First-principles data

Al4Sb2AsBi (I-42m) by PET-OMAD-S (machine-learned potential) → volume 28.1 Å3/atom
NbTe4 (P4/mcc) by LDA → volume 28.1 Å3/atom [lab value: volume 27.67 Å³/atom (diffraction)]
Ti₂Hf₂N₄Br₃Cl (Pm) by SevenNet-0+D3(BJ) (machine-learned potential) → volume 18.9 Å3/atom
GaIn₅As₆ (Cm) by r2SCAN → volume 27.5 Å3/atom
ZnCdSi₂Bi₄ (I4̄) by r2SCAN → volume 32.1 Å3/atom
Si7Ge (P-43m) by LDA → volume 19.8 Å3/atom
cubic GeTe by PBEsol → volume 25.7 Å3/atom [lab value: volume 27.27 Å³/atom (diffraction)]
ZnPtSi₂ (P3̄m1) by SevenNet-l3i5 (machine-learned potential) → volume 17.6 Å3/atom